With r2SCAN meta-GGA, we obtain for Rb2Li3InS4 (Pmc2_1) an enthalpy of formation of -1.3 eV atom⁻¹.
Calculations on Th3O2N2F2 (P-3m1) with vdW-DF3-opt2 yield an enthalpy of formation of -3.3 eV atom⁻¹.
With DFT (PBEsol), we obtain for Hf2N2Po (P6_3/mmc) an enthalpy of formation of -1.4 eV atom⁻¹.
With r2SCAN meta-GGA, we obtain for Ir3Zn (I4/mmm) an enthalpy of formation of -0.1 eV atom⁻¹.
With r2SCAN meta-GGA, we obtain for YNbSi (P4/nmm) an enthalpy of formation of -0.7 eV atom⁻¹.
Calculations on YPt2 (Fd-3m) with DFT (PBE) yield an enthalpy of formation of -1.1 eV atom⁻¹.
With HSE06+D3, we obtain for InOI (indium oxyiodide) (Pmmn) an enthalpy of formation of -1.2 eV atom⁻¹.
Calculations on NiRhGa3 (P3m1) with DFT (PBE) yield an enthalpy of formation of -0.5 eV atom⁻¹.
With r2SCAN meta-GGA, we obtain for Li4BaNi (P4/nbm) an enthalpy of formation of 0.1 eV atom⁻¹.
Calculations on IF5 (I4) with vdW-DF-cx yield an enthalpy of formation of -1.7 eV atom⁻¹.
With r2SCAN meta-GGA, we obtain for Nb3V2Si3 (Cmcm) (nonmagnetic calculation) an enthalpy of formation of -0.7 eV atom⁻¹.
With r2SCAN+rVV10, we obtain for LaPtH (P-6m2) an enthalpy of formation of -0.7 eV atom⁻¹.
Calculations on L12 Pt3Al with DFT (PBE) yield an enthalpy of formation of -0.7 eV atom⁻¹. When Pt3Al (P4/mbm) is measured, the formation enthalpy is -280 kJ/mol (quoted from the de Boer 1988 and Pretorius 1991 compilations).
Calculations on Sr2MnFeO6 (P4/mmm) with r2SCAN+U yield an enthalpy of formation of -2.4 eV atom⁻¹.
Calculations on Na2TlCuO2 (I4/mmm) with r2SCAN+rVV10 yield an enthalpy of formation of -1.1 eV atom⁻¹.
Calculations on GdMn2Ge2 (I4/mmm) with r2SCAN meta-GGA yield an enthalpy of formation of -0.6 eV atom⁻¹.
Calculations on CdZnS2 (I-42d) with r2SCAN+rVV10 yield an enthalpy of formation of -0.9 eV atom⁻¹.
With r2SCAN meta-GGA, we obtain for MgZrN2 (R-3m) an enthalpy of formation of -1.6 eV atom⁻¹.
Calculations on Na2CdS2 (P-3m1) with r2SCAN meta-GGA yield an enthalpy of formation of -1.0 eV atom⁻¹.
With r2SCAN meta-GGA, we obtain for Y3O4I (Cmcm) an enthalpy of formation of -3.5 eV atom⁻¹.
With r2SCAN meta-GGA, we obtain for TiWRu2P2 (P2_1/m) an enthalpy of formation of -0.7 eV atom⁻¹.
Calculations on Li2HfO3 (lithium hafnate) (C2/c) with r2SCAN meta-GGA yield an enthalpy of formation of -3.0 eV atom⁻¹. In experiments on it, the formation enthalpy is -1774 kJ/mol (monoclinic, 298 K).
Calculations on K4GeO4 (potassium orthogermanate) (P-1) with r2SCAN meta-GGA yield an enthalpy of formation of -1.8 eV atom⁻¹.
Calculations on InGaS3 (Cmc2_1) with HSE06 hybrid DFT yield an enthalpy of formation of -0.7 eV atom⁻¹.
Calculations on Li2PtSi3 (Cmcm) with r2SCAN meta-GGA yield an enthalpy of formation of -0.4 eV atom⁻¹.
With r2SCAN meta-GGA, we obtain for Mg3ZnO4 (Pm-3m) an enthalpy of formation of -2.6 eV atom⁻¹.
Calculations on post-perovskite NaZnF3 (Cmcm) with r2SCAN meta-GGA yield an enthalpy of formation of -2.8 eV atom⁻¹. Measurements on NaZnF3 (Pnma) find a formation enthalpy of -2.779 eV/atom (powder, 298 K, quantitative DTA of the reaction NaF + ZnF2).
Calculations on HgAl8As9 (I-4m2) with r2SCAN meta-GGA yield an enthalpy of formation of -0.5 eV atom⁻¹.
With r2SCAN meta-GGA, we obtain for Mg2PtCd (Fm-3m) an enthalpy of formation of -0.5 eV atom⁻¹.
Calculations on Na2BaSrAs2 (P4/nmm) with r2SCAN+rVV10 yield an enthalpy of formation of -1.0 eV atom⁻¹.
With r2SCAN+rVV10, we obtain for cubic aluminum fluoride an enthalpy of formation of -3.9 eV atom⁻¹. When AlF3 (R-3c) is measured, the formation enthalpy is -1504 kJ/mol (298 K).
With r2SCAN meta-GGA, we obtain for La6WO12 (R-3) an enthalpy of formation of -3.5 eV atom⁻¹. When La6WO12 (phase not stated) is measured, the formation enthalpy is -6412 kJ/mol.